First-principles data

- Yb2O2S (space group P-3m1, No. 164), at 3 GPa: GGA-PBEsol elastic Debye temperature 401.4 K
- Sc2AsSe (space group Pmmn): GGA-PBEsol elastic Debye temperature 407.4 K
- Cu7Ag (space group Fm-3m, No. 225), on the lattice of Pd7Ag: GGA-PBEsol (remark: doubtful) elastic Debye temperature 254.8 K
- TiNi3 (space group R-3m): PET-OMat-S (machine-learned potential) elastic Debye temperature 490.6 K
- La6Zn4CdSi (space group Cmmm, No. 65): GGA-PBEsol elastic Debye temperature 213.0 K
- Sr2MgSe3 (space group P-3m1, No. 164), on the lattice of Sr2MgS3: r²SCAN elastic Debye temperature 321.9 K
- Cs4IrS4 (space group C2/m): GGA-PBEsol (remark: not the ground state) elastic Debye temperature 131.9 K
- Ni6Al5Sn (space group Cmmm, No. 65): GGA-PBEsol elastic Debye temperature 446.5 K
- LaZr2Sn (space group Cmcm): r²SCAN elastic Debye temperature 238.2 K
- Mn16PbGe (space group C2/m, No. 12): GGA-PBEsol elastic Debye temperature 500.4 K
- SrAgAs (space group I41md): PET-MAD-S 1.6 (machine-learned potential) elastic Debye temperature 226.6 K; vs experiment: SrAgAs (P63/mmc): Debye temperature = 220 K (single crystal, calorimetric, low-temperature Cp/T fit with T^3 and T^5 terms)
- Pt2MoTeSe5 (space group Cm, No. 8): r²SCAN (remark: doubtful: it relaxed to a cell whose proportions differ from the given one's by over 8%) elastic Debye temperature 150.3 K
- Na2H2Te (space group C2/c): r²SCAN elastic Debye temperature 220.3 K
- NiPtSi4 (space group P2_12_12, No. 18): GGA-PBEsol elastic Debye temperature 419.2 K
- In7P2As3Sb2 (space group Cm, No. 8): PET-OMat-S (machine-learned potential) elastic Debye temperature 229.7 K
- In2Al2BP5 (space group Cm): PET-MAD-S 1.6 (machine-learned potential) elastic Debye temperature 436.0 K